DFT results

r2SCAN meta-GGA run on jadeite (NaAlSi2O6) [C2/c] finished: formation energy = -3.01 eV/atom [measured: formation enthalpy = -3027.8 kJ/mol, or -3.1381 eV/atom (jadeite, 298.15 K)]
HSE06 hybrid DFT run on ordered Mg0.5Cd0.5O [I-42d] finished: computed band gap = 2.65 eV
r2SCAN meta-GGA run on Rh2Se [Fm-3m] finished: magnetic moment = 0.00 μB/atom
HSE06 hybrid DFT run on RbBa3V2ReO12 [P-3m1] finished: computed band gap = 4.29 eV
evGW0 run on HfSn2O6 [P4_2/mnm] finished: computed band gap = 4.88 eV
r2SCAN meta-GGA run on CrSn6Ge6Te13 [R3] finished: largest atomic moment = 3.85 μB, magnetisation = 0.06 T, size of the spin polarisation at Fermi level = 100 %, lead of parallel spins over the best other order = 32 meV per magnetic atom
r2SCAN meta-GGA run on CoN2 [Pnnm], (0 0 1) surface plane finished: work function = 4.10 eV
r2SCAN meta-GGA run on Ti4SiC3 [P6_3/mmc] finished: density = 4.59 g/cm³, energy above competing phases = -2 meV/atom, cohesive energy = 6.72 eV/atom, states at Fermi level = 0.35 per eV per atom [measured: density = 4.59 g/cm³ (theoretical density from lattice parameters)]
the study of a defect (r²SCAN, against HSE06's band edges) run on AlSi2C2N [P3m1], B on C's site finished: defect's formation energy in mid-gap, under the growth that favours it = 1.75 eV
r2SCAN meta-GGA run on Lu5Ta2N5 [I4/mmm] finished: magnetic moment = 0.00 μB/atom
RPBE run on YPd4Cu6Au2 [Immm], (0 0 1) surface plane finished: adsorption energy of H by RPBE = -0.40 eV, adsorption energy of OH by RPBE = -0.54 eV, adsorption energy of H less that of OH by RPBE = 0.14 eV
r2SCAN meta-GGA run on ScAg3Hg4 [Im-3m], (110) surface finished: surface energy = 0.59 J/m2
HSE06 hybrid DFT run on BeSiN2 [Pmc21] finished: computed least direct gap = 6.98 eV
r2SCAN meta-GGA run on Sn2Nb2O7 [Pc], (1 0 0) surface plane (remark: may be polar) finished: surface energy = 0.42 J/m2
r²SCAN+rVV10 run on SrY2Ga2O7 [I4/mmm] finished: density = 5.86 g/cm³, energy above competing phases = 56 meV/atom, cohesive energy = 6.10 eV/atom
r2SCAN meta-GGA run on Sc2Mn3Ge [Ama2] finished: computed band gap = 0.00 eV
RPBE run on Cs3InO3 [P2_1/c], (1 0 0) surface plane (remark: relaxed again to an a axis 6% longer than its try's) finished: adsorption energy of H by RPBE = -0.48 eV
r2SCAN meta-GGA run on Cd3Zn7Al4Se15 [P1], neutral Cd vacancy defect (Vac_Cd), Cd-rich finished: formation energy = 0.23 eV
RPBE run on ErPt5Ga2 [I4/mmm], (1 1 4) surface plane finished: adsorption energy of whole CO2 in RPBE = -0.51 eV
HSE06 hybrid DFT run on KY(C2O4)2·4H2O [I4_1/a] finished: computed band gap = 5.28 eV
r²SCAN+rVV10 run on Zn3BeSe4 [I-42m] finished: computed band gap = 2.46 eV
HSEsol run on Ag15Cd8InSi8Se24S8 [P1] finished: computed band gap with spin-orbit coupling = 1.20 eV, density = 5.38 g/cm³, energy above competing phases = 51 meV/atom
r²SCAN+rVV10 run on SrMnO3 [Pnma] finished: magnetic moment = 0.00 μB/atom
r²SCAN+rVV10 run on LaOs2Si [Cmcm] finished: density = 11.82 g/cm³, energy above competing phases = 77 meV/atom, cohesive energy = 6.93 eV/atom, states at Fermi level = 0.61 per eV per atom
r2SCAN meta-GGA run on Li2HgSnTe4 [I-4] finished: formation energy = -0.58 eV/atom
r2SCAN meta-GGA run on GdTaO4 [C2/c] (remark: without LO-TO splitting) finished: highest zone-center phonon = 820 cm-1
HSE06 without dispersion (on r²SCAN+rVV10's structures) run on NaSnP [R3m], scheme: MBD-FI, parts: layers finished: exfoliation energy in HSE06 without a dispersion term = 60.2 meV/Å²
a search for surface states (r²SCAN) run on Mg2ZnO3 [P-3m1] finished: computed semilocal surface band gap = 3.35 eV
an estimate of Ce³⁺'s light (r²SCAN+U ΔSCF and a learned potential's force constants) run on Li4Ba2CaSi2N6 [C2/m] finished: estimated Stokes shift of Ce³⁺ = 0.28 eV, estimated width of each of Ce³⁺'s two emission bands at 300 K = 221 meV
r2SCAN meta-GGA run on Ti13Nb4O4N15 [P-3m1], spin-restricted finished: volume = 10.2 Å³/atom
r2SCAN meta-GGA run on ThMnB2 [Pnma], (0 1 1) surface plane finished: work function = 2.64 eV
r2SCAN meta-GGA run on NaAg2Mg2Ga3S8 [P2], (101) surface finished: surface energy = 0.50 J/m2